Calculated properties

Task: estimate the DFT-PBEsol result for Co2TaB2 [I4/mmm] (under biaxial strain of -2.25% in the (110) plane).
Answer: average volume per atom 9 A^3/atom

Task: estimate the AM05 result for CuPtRhTa [F-43m].
Answer: enthalpy of formation -0.4 eV per atom

Task: estimate the PET-OMAD-S (machine-learned potential) result for Ga2PdAgTi2 [P-6m2] (at p = 12 GPa).
Answer: average volume per atom 14 A^3/atom

Q: What does DFT-r2SCAN give for TaInO4 [I4_1/a]?
A: The average volume per atom is 11 A^3/atom.
Experiment gives TaInO4 (P2/c) a volume of 11.98 Å³/atom (diffraction).

Task: estimate the DFT-HSE06 result for Ta2CaO6 [C2/m].
Answer: calculated E_gap 5.9 eV
As measured, Ta2CaO6 (phase not stated) has a band gap of 4.0 eV.

Q: What does HISS+SOC give for In2Cu2STeSe2 [C2]?
A: The harmonic mean of the directional hole effective masses is 0.277 m₀ and the mixing energy relative to Cu2In2SSe3 and Cu2In2STe3 in the C2 structure is 6.051 meV/atom.

Q: What does DFT (LDA) give for ZnCdBeS3 [Cm]?
A: The harmonic mean of the directional hole effective masses is 0.430 m₀.

Q: What does DFT-r2SCAN give for MgAs4 [P21/c]?
A: The harmonic mean of the directional hole effective masses is 0.312 m₀ and the ω_max(Γ) of the simulation cell is 286.1 1/cm.

Q: What does TPSS give for Al4Rh3Cu [Pmmm]?
A: The enthalpy of formation is -0.9 eV per atom.

Task: estimate the PET-OMAD-S (machine-learned potential) result for NbTaRuC [P-6m2].
Answer: lowest zone-center optical phonon frequency (negative if imaginary) 39.31 1/cm

Q: What does DFT-r2SCAN give for Zn4Mg6AuCu [Imm2]?
A: The average bond length from Cu to its 12 closest atoms is 2.837 Å.

Q: What does HISS give for NiRh2MgC [P4/mmm] (under biaxial strain of -2.4% in the (110) plane)?
A: The lowest zone-center optical phonon frequency (negative if imaginary) is 101.9 1/cm.

Task: estimate the PET-MAD-S 1.6 (machine-learned potential) result for CuBa2O3 [Immm] (+0.5% axial strain in the [001] direction) (remark: without LO-TO splitting).
Answer: highest-frequency Γ mode without LO–TO splitting 448 1/cm

Q: What does DFT-r2SCAN give for TiVSi [P4/nmm] (+2% uniaxial strain along [100], other dimensions held) (remark: without LO-TO splitting)?
A: The highest-frequency Γ mode without LO–TO splitting is 405 1/cm.

Task: estimate the DFT-HSE06 result for PbAgCs2F6 [Fm-3m].
Answer: lowest zone-center optical phonon frequency (negative if imaginary) 52.50 1/cm

Task: estimate the PET-OMAD-S (machine-learned potential) result for WSnO4 [Pnna] (+2.25% biaxial strain in the (100) plane).
Answer: average volume per atom 14 A^3/atom
In the lab, unstrained WSnO4 (Pnna) shows a volume of 13.65 Å³/atom (diffraction).

Q: What does TM give for AlAgPtCu [F-43m]?
A: The density of states within about 0.2 eV of the Fermi energy is 0.310 states/eV per atom and the mean Fermi velocity ⟨v_F⟩ is 10.83 10⁵ m/s.

Q: What does MACE-MPA-0 (machine-learned potential) give for Cd3Mg3Se5Te [P3m1] (-1.6% axial strain in the [0001] direction)?
A: The lowest zone-center optical phonon frequency (negative if imaginary) is 23.54 1/cm.

Q: What does DFT-r2SCAN give for Ta2CoAl3 [R-3m] (at 10 GPa)?
A: The ρ_ab (phonon-limited, 300 K) is 36.31 μΩ-cm, the c-axis electron-phonon resistivity at 300 K is 27.70 μΩ-cm, the electron-phonon coupling constant λ is 0.356 and the electronic mean free path at T = 300 K is 4.418 nm.

Q: What does DFT-PBEsol give for AlGaCu [P4/nmm]?
A: The average volume per atom is 16 A^3/atom.

Task: estimate the DFT-PBEsol result for monoclinic Cu2SiS3 [Cc] (+3.6% uniaxial strain along [001]).
Answer: average volume per atom 17 A^3/atom

Task: estimate the DFT-r2SCAN result for PdAg3N [Pm-3m].
Answer: average volume per atom 15 A^3/atom

Task: estimate the DFT-PBEsol result for TiSiC2 [R3m].
Answer: C13 101.6 GPa, C33 372.0 GPa, C44 24.10 GPa and Poisson's ratio (Voigt–Reuss–Hill average) 0.347

Q: What does DFT-HSE06 give for Sn3Pb3Se2Te4 [C2/m]?
A: The calculated E_gap is 0.5 eV.